Calculated properties

Crystal	Symmetry	Functional	Volume [A^3/atom]	measured
Nd4As3Te	Cmmm	r²SCAN+rVV10	28.3	-
Cu2ZrIn	Fm-3m	r2SCAN	16.3	volume 16.15 Å³/atom (diffraction)
Fe7PtN2	P4/mmm	r2SCAN	11.1	-
monoclinic sulfur hexafluoride	-	r²SCAN+rVV10	11.7	volume 12.64 Å³/atom (diffraction)
orthorhombic La2TiO5	-	r2SCAN	15.5	volume 15.32 Å³/atom (diffraction)
Y4Co3Cu	Pmm2	r2SCAN	21.1	-
Ba3MnO5	I4/mcm	r²SCAN+U	17.3	-
Ti2NiSi2	C2/m	r2SCAN	13.8	-
RbMoBr6	R-3m	r²SCAN+U+rVV10	31.7	-
Hf3ZnN	Cmcm	r2SCAN	16.2	-
ZrTaC2	R-3m	r2SCAN	12.0	-
Hg2GeO4	Pnma	HSE06	17.3	Hg2GeO4 (Fddd): volume 14.35 Å³/atom (diffraction)
Sc2Sn5	Pmmn	PBEsol	23.4	-
Mg2PbN	P63/mmc	r2SCAN	17.6	-
chalcopyrite LiInTe2	I-42d	r2SCAN	33.8	-
LaHfPd6	P4/mmm	r2SCAN	17.1	-